Simulation summary

Q: What does r²SCAN+rVV10 give for the Cu(Ta) defect in wolframite InTaO4 (P2/c) (1 in 4)?
A: The substitution energy is 12.69 eV.

Task: estimate the r2SCAN meta-GGA result for monoclinic In3Al4P2As5 (Cm).
Answer: electron effective mass 0.11 m_e

Q: What does DFT (PBEsol) give for triclinic Sb4In2Se3S5Cl2 (P1) (remark: doubtful)?
A: The volume is 22.9 Å³/atom.

Q: What does r2SCAN meta-GGA give for a neutral Sb interstitial in CsKSb3 (Fmmm) (30-atom cell)?
A: The largest shift of a host atom is 0.781 Å.

Q: What does HSE06 hybrid DFT give for Te substituting for Sb in CsSnSb (P3m1) (1 in 9)?
A: The calculated gap between filled and empty levels is 0.000 eV.

Q: What does r²SCANh give for triclinic ordered Ba0.5Sr0.5CuO4 (P1)?
A: The calculated band gap is 1.93 eV.

Q: What does DFT (PBEsol) give for D03-ordered Fe3Co?
A: The volume is 11.0 Å³/atom.

Q: What does DFT (PBEsol) give for Li substituting for Ge in rutile GeO2 (P42/mnm) (1 in 8)?
A: The substitution energy is 5.79 eV.

Q: What does HSE06 hybrid DFT give for the Pd(Si) defect in chalcopyrite MgSiP2 (I-42d) (1 in 16)?
A: The calculated widest gap near the Fermi level is 0.694 eV, the calculated gap between filled and empty levels is 0.694 eV, the net spin moment of the cell is 2 μB and the largest spin moment on one atom is 0.391 μB.
As measured, undoped MgSiP2 (chalcopyrite, I-42d) has a band gap of 2.34 eV (UV-vis-NIR transmittance).

Q: What does r²SCAN+D3(BJ)-ATM give for a (100)-oriented surface of tetragonal RaBe2P2 (I4/mmm) (11.3 Å film)?
A: The electron affinity is 3.24 eV.

Task: estimate the r2SCAN meta-GGA result for orthorhombic Ba2CdAsP (Ima2).
Answer: volume 31.9 Å³/atom

Q: What does r2SCAN meta-GGA give for BaRh4O8 (R3m)?
A: The lattice constant a is 6.126 Å and the lattice constant c is 36.60 Å.